Relaxed structures from a DFT study of Si on O's site in HfO2 (P42/nmc)

They can include metastable forms and reference structures, such as a clean host or a free molecule. Learned potentials proposed many of the starting structures, and made any amorphous part.

A periodic cell (Hf20O39Si, charge -2), relaxed in r2SCAN with forces of up to 0.17 eV/Å left:
60
Lattice="3.5764 7.1528 -5.2019 3.5764 7.1528 5.2019 7.1528 -3.5764 -5.2019" pbc="T T T"
O 9.482 2.549 -7.913
O 7.866 4.386 -7.584
Hf 9.594 4.386 -6.479
Hf 6.216 4.459 -6.426
Hf 9.821 7.885 -6.37
O 6.817 6.265 -5.833
O 6.13 2.622 -5.6
O 10.01 6.075 -5.416
O 9.943 2.677 -5.318
O 13.448 9.832 -5.329
O 8.093 1.082 -4.97
O 8.055 4.416 -4.893
O 4.54 4.506 -4.9
O 11.704 7.945 -4.887
O 8.418 8.042 -4.933
Si 5.272 8.123 -4.502
Hf 4.466 2.613 -4.068
Hf 7.786 6.363 -3.983
Hf 7.806 9.765 -4.014
Hf 11.429 9.822 -3.99
Hf 7.79 -0.497 -3.821
Hf 11.438 6.19 -3.793
Hf 8.081 2.79 -3.719
Hf 4.158 6.063 -3.645
O 6.179 2.992 -3.052
O 9.682 9.68 -2.976
O 6.192 5.898 -2.9
O 9.572 6.263 -2.856
O 6.187 -1.038 -2.707
O 9.876 2.743 -2.743
O 4.685 0.978 -2.478
O 7.792 8.073 -2.451
O 7.916 1.075 -2.281
O 11.467 7.77 -2.265
O 8.079 4.29 -2.172
O 4.29 4.576 -2.197
O 8.129 11.916 -2.221
O 4.26 7.548 -1.973
Hf 2.76 0.986 -1.596
Hf 9.591 8.029 -1.452
Hf 6.148 4.402 -1.368
Hf 2.476 4.532 -1.273
Hf 6.093 7.9 -1.268
Hf 6.272 11.666 -1.324
Hf 9.813 4.463 -1.167
O 3.252 2.808 -0.64
O 6.475 9.814 -0.61
O 6.51 2.629 -0.427
O 6.496 6.169 -0.376
O 9.879 6.333 -0.191
O 8.055 7.988 0.157
O 4.821 4.458 0.42
O 8.215 4.464 0.369
O 4.791 8.025 0.444
Hf 4.449 6.199 1.335
Hf 8.019 6.264 1.257
O 2.625 3.412 2.084
O 6.252 9.782 2.083
O 6.277 6.518 2.167
O 4.386 8.226 2.95

A periodic cell (Hf20O39Si), relaxed in r2SCAN with forces of up to 0.30 eV/Å left:
60
Lattice="3.5764 7.1528 -5.2019 3.5764 7.1528 5.2019 7.1528 -3.5764 -5.2019" pbc="T T T"
O 9.861 2.112 -8.17
O 8.231 4.421 -7.551
Hf 6.463 4.565 -6.566
Hf 9.95 4.502 -6.41
O 9.701 6.332 -5.694
O 9.533 2.658 -5.637
O 6.241 2.83 -5.492
O 6.15 6.353 -5.357
O 7.985 4.596 -4.965
O 8.048 8.158 -5.015
O 7.837 0.934 -4.9
O 4.309 4.501 -4.92
O 11.338 8.096 -4.746
Si 7.011 -2.575 -4.405
Hf 8.047 2.812 -3.986
Hf 8.11 6.406 -4.014
Hf 11.857 9.977 -3.991
Hf 8.424 -0.607 -3.857
Hf 4.586 2.758 -3.889
Hf 11.7 6.321 -3.867
Hf 8.301 9.912 -3.897
Hf 4.678 6.097 -3.658
O 6.505 -1.263 -3.282
O 9.811 6.034 -3.086
O 6.313 2.372 -2.975
O 9.838 2.56 -3.028
O 2.816 2.523 -2.864
O 10.047 9.854 -2.863
O 6.502 9.842 -2.795
O 6.49 6.297 -2.711
O 8.215 8.149 -2.479
O 4.634 0.673 -2.372
O 7.878 4.233 -2.373
O 4.644 4.372 -2.298
O 8.198 11.658 -2.321
O 8.105 0.654 -2.217
O 11.617 7.616 -2.16
O 4.597 7.741 -2.03
Hf 9.732 4.511 -1.579
Hf 2.858 0.908 -1.357
Hf 6.367 1.051 -1.256
Hf 2.738 4.465 -1.328
Hf 6.477 8.135 -1.345
Hf 9.899 8.156 -1.289
Hf 6.389 11.623 -1.324
Hf 6.322 4.685 -1.139
O 9.223 6.362 -0.651
O 9.386 2.628 -0.58
O 6.115 2.806 -0.325
O 6.023 9.851 -0.277
O 2.631 2.675 -0.239
O 6.209 6.488 -0.12
O 8.003 8.238 0.21
O 4.412 4.593 0.282
O 7.688 4.575 0.368
O 4.129 8.05 0.498
Hf 8.111 6.392 1.188
Hf 4.581 6.321 1.423
O 6.386 6.254 2.413
O 4.54 7.891 3.058

A periodic cell (Hf20O39Si, charge +2), relaxed in r2SCAN with forces of up to 0.29 eV/Å left:
60
Lattice="3.5764 7.1528 -5.2019 3.5764 7.1528 5.2019 7.1528 -3.5764 -5.2019" pbc="T T T"
Si 10.035 4.493 -9.318
O 9.939 3.145 -8.307
O 7.977 4.211 -7.404
Hf 6.238 4.473 -6.473
Hf 9.833 4.472 -6.376
O 9.596 2.563 -5.691
O 10.128 6.398 -5.705
O 13.809 9.85 -5.643
O 6.463 2.673 -5.467
O 6.192 6.305 -5.349
O 8.017 0.736 -4.995
O 4.534 4.24 -5.021
O 8.206 7.955 -5.017
O 11.72 8.26 -5.006
O 8.182 4.573 -4.887
Hf 8.079 2.627 -4.116
Hf 4.524 6.005 -4.084
Hf 11.597 6.366 -4.128
Hf 8.044 9.813 -4.147
Hf 4.445 2.654 -3.653
Hf 7.922 6.235 -3.726
Hf 11.417 9.827 -3.672
Hf 8.277 -0.819 -3.64
O 6.196 -1.33 -3.109
O 9.776 2.821 -3
O 9.892 6.1 -3.034
O 2.598 2.537 -2.78
O 6.309 2.804 -2.798
O 6.075 6.276 -2.77
O 9.612 9.768 -2.772
O 6.501 9.939 -2.742
O 4.729 0.715 -2.557
O 4.201 4.625 -2.545
O 8.044 0.863 -2.415
O 8.019 7.842 -2.351
O 11.645 8.102 -2.429
O 8.091 11.852 -2.33
O 7.893 4.65 -2.234
O 4.563 8.335 -2.208
Hf 9.806 4.482 -1.591
Hf 2.963 0.867 -1.409
Hf 5.96 4.473 -1.405
Hf 6.295 8.046 -1.256
Hf 9.825 8.097 -1.318
Hf 6.306 11.611 -1.295
Hf 6.295 1.184 -1.205
Hf 2.632 4.162 -1.17
O 9.6 6.289 -0.465
O 6.328 6.195 -0.169
O 6.103 9.856 -0.233
O 2.448 2.369 -0.007
O 6.423 2.929 -0.034
O 4.301 4.534 0.211
O 8.015 8.229 0.172
O 4.38 7.971 0.335
O 8.492 4.376 0.423
Hf 8.018 6.436 1.089
Hf 4.581 6.298 1.489
O 6.442 6.252 2.408
O 4.599 7.832 3.06

A periodic cell (Hf20O39Si, charge +4), relaxed in r2SCAN with forces of up to 0.31 eV/Å left:
60
Lattice="3.5764 7.1528 -5.2019 3.5764 7.1528 5.2019 7.1528 -3.5764 -5.2019" pbc="T T T"
O 9.826 3.173 -8.378
O 7.915 4.497 -7.512
Hf 9.862 4.492 -6.481
Hf 6.216 4.511 -6.428
O 9.735 2.652 -5.63
O 9.998 6.338 -5.608
O 6.284 2.668 -5.405
O 6.158 6.402 -5.37
O 8.047 4.57 -4.967
O 8.156 8.137 -4.991
O 8.023 0.885 -4.934
O 4.473 4.422 -4.935
O 11.797 8.154 -4.949
Si 6.474 -2.633 -4.323
Hf 4.501 2.594 -4.006
Hf 7.957 2.753 -3.992
Hf 11.743 6.221 -3.964
Hf 4.596 6.198 -3.888
Hf 8.041 6.362 -3.94
Hf 8.23 -0.811 -3.794
Hf 8.073 9.823 -3.79
Hf 11.457 9.797 -3.771
O 6.261 -1.329 -3.161
O 9.794 2.693 -3.024
O 9.866 6.258 -3.016
O 2.846 2.662 -2.768
O 6.145 2.717 -2.767
O 6.322 6.242 -2.8
O 9.772 9.761 -2.708
O 6.363 9.892 -2.722
O 4.618 0.664 -2.367
O 7.948 4.413 -2.424
O 11.698 8.108 -2.372
O 8.07 11.674 -2.357
O 8.019 0.823 -2.346
O 4.333 4.76 -2.325
O 8.07 7.973 -2.343
O 4.589 8.076 -2.246
Hf 9.834 4.453 -1.785
Hf 2.803 0.887 -1.43
Hf 6.137 4.498 -1.43
Hf 6.308 7.975 -1.259
Hf 9.889 7.962 -1.275
Hf 6.3 11.638 -1.26
Hf 6.337 1.058 -1.184
Hf 2.629 4.317 -1.17
O 10.244 2.878 -0.488
O 10.139 6.025 -0.447
O 6.305 6.129 -0.153
O 6.288 9.776 -0.19
O 2.475 2.489 -0.142
O 6.407 2.845 -0.126
O 4.329 4.361 0.229
O 8.168 7.93 0.233
O 4.442 7.978 0.274
O 8.425 4.454 0.351
Hf 4.451 6.168 1.244
Hf 7.864 6.251 1.397
O 6.166 6.312 2.42
O 4.575 8.159 2.789

A periodic cell (Hf20O39Si, charge +1, atomic moments summing to 0.7 μB), relaxed in r2SCAN with forces of up to 0.30 eV/Å left:
60
Lattice="3.5764 7.1528 -5.2019 3.5764 7.1528 5.2019 7.1528 -3.5764 -5.2019" pbc="T T T"
O 9.846 2.111 -8.176
O 8.191 4.412 -7.538
Hf 6.42 4.566 -6.54
Hf 9.921 4.52 -6.404
O 9.695 6.343 -5.67
O 9.591 2.674 -5.623
O 6.264 2.806 -5.485
O 6.124 6.373 -5.367
O 7.976 4.603 -4.97
O 8.045 8.165 -5.009
O 7.9 0.957 -4.909
O 4.365 4.468 -4.935
O 11.387 8.092 -4.777
Si 6.887 -2.516 -4.291
Hf 8.045 2.824 -3.994
Hf 8.097 6.408 -3.998
Hf 11.819 9.983 -3.979
Hf 4.589 2.717 -3.888
Hf 11.699 6.319 -3.868
Hf 8.296 9.909 -3.896
Hf 8.423 -0.588 -3.841
Hf 4.625 6.071 -3.693
O 6.461 -1.194 -3.233
O 9.809 6.002 -3.082
O 6.323 2.404 -2.951
O 9.837 2.623 -3.012
O 2.814 2.534 -2.866
O 10.018 9.822 -2.852
O 6.507 9.825 -2.801
O 6.421 6.272 -2.743
O 4.627 0.703 -2.388
O 7.905 4.269 -2.376
O 8.199 8.063 -2.443
O 4.627 4.382 -2.324
O 8.178 11.66 -2.332
O 8.126 0.683 -2.22
O 11.609 7.629 -2.178
O 4.554 7.84 -2.159
Hf 9.746 4.467 -1.586
Hf 2.855 0.914 -1.366
Hf 6.437 8.13 -1.361
Hf 6.373 1.049 -1.252
Hf 2.715 4.461 -1.326
Hf 9.903 8.139 -1.275
Hf 6.395 11.61 -1.304
Hf 6.31 4.662 -1.165
O 9.492 2.64 -0.525
O 9.443 6.279 -0.539
O 6.163 2.798 -0.301
O 6.07 9.841 -0.269
O 2.583 2.655 -0.243
O 6.203 6.468 -0.157
O 8.037 8.189 0.183
O 4.416 4.563 0.273
O 7.725 4.587 0.332
O 4.184 8.058 0.442
Hf 8.06 6.403 1.204
Hf 4.559 6.315 1.393
O 6.363 6.258 2.398
O 4.54 7.913 3.046

A periodic cell (Hf48O95Si), relaxed in r2SCAN:
144
Lattice="0 -7.1528 10.4038 7.1528 -10.7293 0 7.1528 10.7293 0" pbc="T T T"
O 7.688 -6.186 0.293
O 4.335 -6.078 0.339
O 7.982 -2.598 0.312
O 4.224 -2.536 0.333
O 4.319 0.923 0.295
O 8.026 0.937 0.322
O 11.22 0.978 0.317
O 4.378 4.42 0.259
O 7.893 4.535 0.293
O 7.839 8.024 0.296
O 11.327 -2.731 0.406
Si 7.035 -9.765 0.751
Hf 11.763 -0.801 1.165
Hf 11.68 2.788 1.177
Hf 8.352 -7.741 1.325
Hf 11.669 -4.505 1.339
Hf 8.067 -4.375 1.251
Hf 4.566 -4.299 1.308
Hf 8.255 -0.837 1.338
Hf 4.634 2.698 1.313
Hf 8.168 2.759 1.279
Hf 8.177 6.268 1.334
Hf 4.645 -0.805 1.352
Hf 1.048 -1.113 1.564
O 6.475 -8.5 1.92
O 9.782 -4.92 2.168
O 2.823 -4.616 2.312
O 13.348 -1.456 2.264
O 6.417 -1.006 2.301
O 6.395 2.597 2.301
O 9.919 2.602 2.3
O 6.365 6.147 2.276
O 6.322 -4.546 2.372
O 2.894 -0.997 2.411
O 10.006 -1.03 2.352
O 2.847 2.553 2.379
O 4.675 -6.567 2.917
O 1.05 -2.825 2.945
O 4.605 -2.768 2.925
O 8.191 -2.827 2.885
O 11.792 0.739 2.885
O 4.648 0.804 2.881
O 8.209 0.76 2.917
O 4.594 4.363 2.855
O 8.19 4.395 2.869
O 8.029 -6.527 3.004
O 11.574 -3.197 3.043
O 8.146 -10.284 3.162
Hf 6.391 4.466 3.837
Hf 2.842 -6.292 3.877
Hf 9.928 -6.277 3.864
Hf 13.422 -2.771 3.863
Hf 6.401 -2.646 3.884
Hf 2.849 0.856 3.892
Hf 6.44 0.914 3.919
Hf 10.034 0.906 3.858
Hf 6.362 -9.893 4.016
Hf 6.332 -6.159 4.037
Hf 2.838 -2.666 4.001
Hf 9.909 -2.62 3.993
O 6.396 -8.052 4.802
O 6.421 2.709 4.842
O 6.277 -11.743 4.934
O 9.769 -8.095 4.938
O 2.899 -4.513 4.88
O 9.828 -4.509 4.88
O 13.501 -4.546 4.886
O 6.34 -0.888 4.909
O 9.954 -0.827 4.947
O 9.989 2.655 4.92
O 6.323 -4.366 4.99
O 2.759 -0.865 4.984
O 11.574 -6.309 5.388
O 4.611 -9.82 5.519
O 4.616 -6.256 5.523
O 1.009 -2.73 5.495
O 11.595 -2.698 5.52
O 4.479 -2.636 5.514
O 8.153 -2.623 5.488
O 4.517 0.933 5.455
O 8.058 0.923 5.505
O 8.198 4.481 5.476
O 7.925 -9.882 5.62
O 8.01 -6.214 5.557
Hf 11.484 -4.54 6.424
Hf 7.97 -11.686 6.519
Hf 8.012 -8.06 6.478
Hf 4.405 -8.049 6.53
Hf 11.467 -8.04 6.492
Hf 0.816 -4.49 6.501
Hf 4.437 -4.435 6.506
Hf 8 -4.424 6.533
Hf 7.99 -0.851 6.514
Hf 11.567 -0.906 6.531
Hf 4.401 -0.844 6.525
Hf 7.976 2.709 6.491
O 13.289 -4.547 7.362
O 6.154 2.813 7.351
O 9.767 -11.729 7.503
O 9.755 -8.147 7.536
O 2.637 -7.972 7.544
O 6.236 -8.004 7.496
O 2.645 -4.433 7.5
O 9.784 -4.293 7.505
O 6.226 -0.828 7.51
O 9.762 -0.762 7.523
O 6.213 -11.563 7.555
O 6.229 -4.445 7.555
O 11.351 -6.228 7.934
O 7.914 -13.459 8.089
O 8.002 -9.842 8.142
O 4.397 -9.724 8.125
O 0.823 -6.203 8.114
O 4.417 -6.215 8.104
O 8.013 -6.188 8.105
O 4.447 -2.667 8.063
O 7.968 -2.584 8.092
O 11.539 -2.465 8.085
O 4.374 0.808 8.057
O 7.951 1.033 8.085
Hf 13.204 -6.185 8.831
Hf 2.64 -2.641 8.989
Hf 6.142 -13.25 9.133
Hf 2.583 -9.708 9.122
Hf 6.232 -9.722 9.056
Hf 2.633 -6.201 9.095
Hf 6.226 -6.211 9.066
Hf 6.199 -2.662 9.132
Hf 9.778 -2.549 9.068
Hf 6.181 0.851 9.072
Hf 9.788 -9.801 9.153
Hf 9.749 -6.171 9.19
O 5.617 -15.069 9.78
O 12.811 -8.094 9.761
O 9.58 -11.66 10.041
O 6.124 -7.973 10.099
O 9.695 -8.013 10.106
O 6.183 -4.469 10.128
O 2.492 -4.403 10.099
O 9.693 -4.313 10.1
O 5.99 -0.883 10.089
O 9.654 -0.786 10.096
O 6.104 -11.436 10.157
O 2.275 -7.917 10.152

A periodic cell (Hf48O95Si, charge +2), relaxed in r2SCAN:
144
Lattice="0 -7.1528 10.4038 7.1528 -10.7293 0 7.1528 10.7293 0" pbc="T T T"
O 7.88 -6.024 0.21
O 11.514 0.988 0.174
O 8.048 -2.581 0.286
O 4.279 -2.511 0.292
O 4.343 0.923 0.284
O 8.127 0.953 0.335
O 4.42 4.404 0.287
O 8.003 4.52 0.27
O 8.025 7.921 0.281
O 4.756 -6.276 0.391
O 11.469 -2.702 0.382
Si 7.037 -9.444 0.9
Hf 4.568 -4.337 1.221
Hf 11.744 -0.818 1.166
Hf 8.427 -7.565 1.35
Hf 11.687 -4.486 1.343
Hf 8.098 -4.303 1.31
Hf 4.638 2.683 1.341
Hf 8.138 2.762 1.3
Hf 4.627 -0.807 1.371
Hf 8.235 -0.824 1.357
Hf 11.62 2.726 1.351
Hf 8.211 6.211 1.386
Hf 1.007 -1.1 1.461
O 6.469 -8.366 2.133
O 9.823 -4.809 2.228
O 13.378 -1.378 2.227
O 2.863 -4.664 2.333
O 6.313 -4.537 2.336
O 6.399 -0.965 2.328
O 6.395 2.564 2.324
O 6.396 6.183 2.32
O 2.828 -0.974 2.358
O 10.009 -1.007 2.35
O 2.859 2.616 2.395
O 9.877 2.588 2.356
O 11.748 0.823 2.844
O 1.062 -2.776 2.889
O 8.169 -2.767 2.897
O 4.584 -2.738 2.874
O 8.184 0.747 2.944
O 4.584 0.812 2.893
O 4.611 4.402 2.878
O 8.161 4.403 2.909
O 8.059 -10.234 3.001
O 4.621 -6.595 2.991
O 8.06 -6.393 3.022
O 11.61 -3.116 3.048
Hf 2.821 -6.273 3.944
Hf 9.969 -6.223 3.907
Hf 13.473 -2.748 3.86
Hf 6.368 -2.627 3.896
Hf 2.765 0.861 3.888
Hf 6.394 0.918 3.923
Hf 9.989 0.903 3.9
Hf 6.371 4.496 3.919
Hf 6.328 -9.852 4.018
Hf 6.325 -6.158 4.034
Hf 2.837 -2.667 3.964
Hf 9.918 -2.619 4.004
O 6.249 -11.708 4.902
O 9.763 -8.057 4.915
O 6.325 -8.036 4.876
O 2.805 -4.485 4.909
O 9.781 -4.469 4.934
O 2.682 -0.889 4.945
O 6.266 -0.875 4.934
O 6.249 2.702 4.872
O 13.424 -4.5 4.963
O 6.277 -4.373 4.975
O 9.878 -0.825 4.973
O 9.918 2.655 4.971
O 11.544 -6.247 5.428
O 7.967 -9.867 5.533
O 4.567 -9.84 5.497
O 4.54 -6.246 5.529
O 0.923 -2.733 5.481
O 4.452 -2.645 5.493
O 8.079 -2.619 5.488
O 4.413 0.898 5.453
O 7.999 0.937 5.514
O 8.093 4.471 5.534
O 7.964 -6.216 5.576
O 11.535 -2.672 5.57
Hf 11.498 -8.041 6.431
Hf 8.001 -11.664 6.493
Hf 4.441 -8.047 6.525
Hf 8.032 -8.046 6.481
Hf 11.52 -4.475 6.497
Hf 4.43 -4.433 6.511
Hf 8 -4.411 6.514
Hf 4.423 -0.851 6.506
Hf 8 -0.844 6.516
Hf 8.031 2.699 6.548
Hf 0.807 -4.461 6.558
Hf 11.591 -0.885 6.563
O 6.167 2.774 7.384
O 6.236 -11.745 7.537
O 9.788 -11.743 7.5
O 9.777 -8.227 7.495
O 6.251 -8.081 7.519
O 2.652 -4.579 7.508
O 13.294 -4.589 7.509
O 6.222 -0.9 7.527
O 2.678 -8.063 7.578
O 6.233 -4.505 7.556
O 9.762 -4.403 7.571
O 9.777 -0.895 7.557
O 11.395 -6.309 7.949
O 7.992 -13.542 8.083
O 8.005 -9.939 8.118
O 4.433 -9.85 8.097
O 4.465 -6.308 8.098
O 8.04 -6.3 8.129
O 4.435 -2.746 8.072
O 7.961 -2.662 8.083
O 4.429 0.804 8.071
O 7.987 0.932 8.094
O 0.834 -6.324 8.228
O 11.581 -2.691 8.167
Hf 13.184 -6.391 8.849
Hf 2.649 -2.593 9.047
Hf 9.744 -2.605 9.04
Hf 9.815 -9.777 9.122
Hf 6.247 -9.709 9.068
Hf 2.697 -6.19 9.089
Hf 6.249 -6.229 9.073
Hf 6.18 -2.703 9.125
Hf 6.2 0.767 9.084
Hf 6.223 -13.326 9.155
Hf 2.625 -9.75 9.16
Hf 9.767 -6.137 9.19
O 13.1 -8.157 9.896
O 6.441 -15.425 10.078
O 9.785 -11.601 10.085
O 6.099 -11.456 10.091
O 6.203 -7.969 10.141
O 9.822 -7.983 10.119
O 2.275 -7.917 10.148
O 2.51 -4.398 10.111
O 6.065 -0.937 10.125
O 6.252 -4.488 10.156
O 9.848 -4.324 10.191
O 9.935 -0.901 10.151

A periodic cell (Hf48O95Si, charge +4), relaxed in r2SCAN:
144
Lattice="0 -7.1528 10.4038 7.1528 -10.7293 0 7.1528 10.7293 0" pbc="T T T"
O 8.248 -5.978 0.241
O 4.444 0.866 0.225
O 8.081 0.86 0.241
O 8.183 7.773 0.245
O 4.308 -2.616 0.298
O 8.246 -2.621 0.32
O 4.369 4.354 0.264
O 8.169 4.364 0.302
O 4.682 -6.317 0.358
O 11.88 -2.633 0.382
O 12.213 0.904 0.446
Hf 8.157 -7.726 1.214
Hf 11.567 -4.553 1.231
Hf 0.979 -1.208 1.197
Si 6.555 -9.81 1.29
Hf 4.393 -4.433 1.258
Hf 4.386 -0.882 1.339
Hf 7.9 -0.88 1.347
Hf 4.398 2.622 1.308
Hf 7.897 2.607 1.329
Hf 7.931 -4.312 1.428
Hf 11.438 -0.964 1.425
Hf 11.414 2.753 1.439
Hf 7.944 6.074 1.394
O 6.252 -8.365 2.122
O 13.42 -0.518 2.152
O 2.64 -4.596 2.316
O 9.808 -4.334 2.289
O 2.635 -0.895 2.347
O 6.154 2.713 2.337
O 9.824 -7.996 2.355
O 6.143 -4.483 2.414
O 6.151 -0.929 2.363
O 9.671 -0.903 2.372
O 9.65 2.694 2.388
O 6.169 6.294 2.383
O 7.941 -6.279 2.816
O 0.784 -2.619 2.831
O 4.458 -6.482 2.937
O 4.361 -2.7 2.883
O 7.927 -2.691 2.927
O 4.397 0.894 2.867
O 7.906 0.892 2.858
O 11.485 0.916 2.937
O 4.375 4.544 2.872
O 7.929 4.499 2.937
O 7.99 -9.77 3.034
O 11.627 -2.415 2.963
Hf 9.764 -6.259 3.935
Hf 2.587 -2.637 3.94
Hf 6.117 -2.605 3.921
Hf 9.772 -2.639 3.943
Hf 2.603 0.906 3.914
Hf 9.7 0.92 3.911
Hf 6.118 4.454 3.905
Hf 2.606 -6.248 3.956
Hf 6.193 -6.108 4.006
Hf 13.355 -2.807 4.002
Hf 6.148 0.922 3.954
Hf 6.211 -9.843 4.112
O 6.213 -11.707 4.913
O 6.206 -7.962 4.889
O 9.675 -8.047 4.943
O 9.735 -4.452 4.902
O 2.655 -4.439 4.927
O 2.513 -0.868 4.934
O 6.133 2.699 4.919
O 13.337 -4.549 4.978
O 6.222 -4.351 4.997
O 6.199 -0.851 4.974
O 9.856 -0.83 4.963
O 9.895 2.663 4.974
O 11.478 -6.272 5.484
O 4.472 -6.173 5.482
O 7.959 -6.194 5.452
O 0.837 -2.743 5.464
O 11.569 -2.73 5.518
O 4.391 -2.605 5.47
O 8.086 -2.6 5.505
O 4.384 0.904 5.497
O 8.008 0.94 5.463
O 8.131 4.444 5.524
O 4.595 -9.837 5.565
O 7.847 -9.839 5.592
Hf 8.055 -11.673 6.52
Hf 4.507 -8 6.465
Hf 8.036 -8.006 6.473
Hf 11.636 -8.044 6.529
Hf 0.957 -4.497 6.545
Hf 11.628 -4.5 6.538
Hf 4.505 -4.383 6.512
Hf 8.054 -4.389 6.48
Hf 11.631 -0.904 6.518
Hf 8.082 -0.83 6.528
Hf 4.509 -0.856 6.559
Hf 8.129 2.682 6.573
O 9.851 -11.66 7.519
O 6.266 -8.091 7.539
O 13.432 -4.625 7.473
O 6.284 -4.414 7.545
O 6.282 2.83 7.453
O 6.262 -11.648 7.569
O 2.769 -8.04 7.572
O 9.805 -8.037 7.551
O 2.744 -4.458 7.566
O 9.811 -4.508 7.552
O 6.294 -0.882 7.577
O 9.85 -0.891 7.55
O 4.562 -6.25 8.031
O 8.004 -6.282 8.028
O 8.057 -13.418 8.054
O 4.489 -9.887 8.11
O 8.095 -9.872 8.137
O 1.009 -6.268 8.141
O 11.592 -6.273 8.13
O 11.673 -2.774 8.117
O 4.514 -2.671 8.069
O 8.094 -2.695 8.112
O 8.069 0.92 8.061
O 4.533 0.951 8.098
Hf 13.458 -6.254 8.937
Hf 6.281 -9.822 9.033
Hf 2.824 -6.273 9.027
Hf 9.758 -6.275 9.004
Hf 6.289 -13.323 9.144
Hf 2.716 -9.92 9.103
Hf 9.873 -9.758 9.109
Hf 6.285 -6.304 9.111
Hf 6.294 -2.754 9.067
Hf 9.88 -2.779 9.115
Hf 2.71 -2.618 9.075
Hf 6.295 0.797 9.163
O 6.725 -15.133 9.966
O 10.186 -11.537 10.008
O 6.696 2.627 9.971
O 6.292 -4.515 10.15
O 10.075 -1.012 10.068
O 6.27 -11.513 10.21
O 6.287 -8.084 10.161
O 2.48 -7.976 10.162
O 10.124 -7.939 10.159
O 2.5 -4.567 10.17
O 10.082 -4.602 10.176
O 6.26 -1.028 10.188

A periodic cell (Hf48O95Si, charge -1, atomic moments summing to 0.7 μB), relaxed in r2SCAN:
144
Lattice="0 -7.1528 10.4038 7.1528 -10.7293 0 7.1528 10.7293 0" pbc="T T T"
O 4.72 -6.325 0.333
O 8.249 -6.144 0.259
O 4.534 -2.677 0.346
O 8.278 -2.665 0.344
O 4.993 0.921 0.327
O 8.172 0.852 0.305
O 8.225 4.433 0.297
O 11.885 -2.658 0.357
O 11.865 0.876 0.353
O 4.833 4.522 0.424
O 8.42 7.988 0.351
Si 1.878 0.884 0.752
Hf 4.19 -0.747 1.181
Hf 4.284 2.628 1.211
Hf 4.377 -4.476 1.322
Hf 7.946 -4.401 1.327
Hf 11.49 -0.903 1.346
Hf 7.854 2.665 1.302
Hf 11.493 2.655 1.337
Hf 7.952 6.193 1.296
Hf 7.855 -7.727 1.427
Hf 11.539 -4.464 1.393
Hf 7.819 -0.906 1.362
Hf 0.705 -1.194 1.484
O 9.796 -7.582 2.269
O 2.569 -4.601 2.266
O 6.195 -4.553 2.303
O 9.711 -4.4 2.34
O 5.998 -0.961 2.302
O 9.696 -0.885 2.298
O 9.687 2.601 2.253
O 6.09 2.696 2.316
O 6.225 6.377 2.308
O 6.125 -8.055 2.409
O 13.256 -0.899 2.431
O 2.663 -1.188 2.47
O 7.891 4.431 2.847
O 4.33 -6.323 2.862
O 11.488 -2.67 2.93
O 7.88 -2.639 2.875
O 7.833 0.828 2.87
O 11.484 0.894 2.894
O 4.259 0.957 2.875
O 7.977 -9.849 3.004
O 7.91 -6.194 2.951
O 11.574 -5.959 3.024
O 4.368 -3.036 2.998
O 0.785 -2.724 2.991
Hf 2.536 -6.259 3.84
Hf 9.655 0.889 3.85
Hf 6.121 -9.831 3.907
Hf 6.09 -6.245 3.892
Hf 9.758 -6.229 3.921
Hf 6.097 -2.665 3.9
Hf 9.682 -2.668 3.882
Hf 6.036 0.895 3.873
Hf 6.162 4.452 3.938
Hf 2.609 -2.7 3.958
Hf 13.272 -2.689 3.968
Hf 2.557 0.824 4.025
O 9.645 2.67 4.798
O 9.713 -8.049 4.877
O 2.492 -4.533 4.865
O 6.188 -4.468 4.911
O 9.745 -4.397 4.939
O 6.061 -0.881 4.887
O 9.783 -0.882 4.905
O 6.101 2.654 4.921
O 6.194 -11.595 4.965
O 6.236 -8.031 4.951
O 13.312 -4.487 4.954
O 2.591 -0.933 5.018
O 4.434 -6.262 5.412
O 4.438 -9.793 5.459
O 8.028 -6.22 5.513
O 0.787 -2.688 5.538
O 4.376 -2.688 5.518
O 11.617 -2.66 5.523
O 7.964 -2.628 5.463
O 4.346 0.904 5.508
O 7.981 0.877 5.473
O 7.889 4.445 5.486
O 8.027 -9.843 5.573
O 11.504 -6.261 5.559
Hf 4.591 -8.031 6.478
Hf 8.079 -8.014 6.481
Hf 11.644 -8.048 6.539
Hf 0.875 -4.493 6.49
Hf 4.58 -4.496 6.457
Hf 8.083 -4.43 6.483
Hf 11.64 -4.448 6.526
Hf 4.498 -0.897 6.54
Hf 8.106 -0.885 6.506
Hf 11.65 -0.849 6.492
Hf 8.08 2.656 6.48
Hf 8.043 -11.643 6.551
O 2.749 -7.785 7.284
O 2.733 -4.462 7.37
O 6.246 -11.638 7.55
O 6.319 -8.071 7.542
O 9.829 -8.036 7.52
O 9.84 -4.428 7.528
O 6.305 -4.248 7.467
O 9.864 -0.807 7.508
O 6.319 -0.715 7.463
O 6.27 2.705 7.535
O 9.832 -11.593 7.56
O 13.394 -4.434 7.555
O 4.511 -9.821 8.018
O 4.707 -6.165 7.957
O 8.078 -13.412 8.095
O 8.064 -9.876 8.145
O 11.661 -6.253 8.139
O 0.907 -6.175 8.102
O 8.098 -6.211 8.064
O 11.634 -2.671 8.104
O 8.109 -2.571 8.071
O 4.545 -2.473 8.1
O 4.488 0.937 8.109
O 8.16 1.064 8.111
Hf 2.828 -6.175 8.782
Hf 2.719 -2.573 9.046
Hf 6.252 -13.417 9.11
Hf 2.769 -9.908 9.137
Hf 6.248 -9.858 9.076
Hf 9.838 -9.832 9.124
Hf 9.851 -6.281 9.096
Hf 13.441 -6.265 9.149
Hf 6.298 -2.664 9.114
Hf 9.847 -2.741 9.098
Hf 6.289 0.933 9.058
Hf 6.365 -6.313 9.157
O 3.235 -8.02 9.713
O 3.289 -4.342 9.779
O 6.575 -4.451 10.002
O 6.59 -0.833 10.018
O 6.551 -15.206 10.131
O 6.394 -11.599 10.11
O 10.117 -11.594 10.127
O 6.506 -8.131 10.082
O 10.093 -8.039 10.076
O 10.056 -4.51 10.085
O 10.113 -0.984 10.065
O 6.585 2.679 10.146
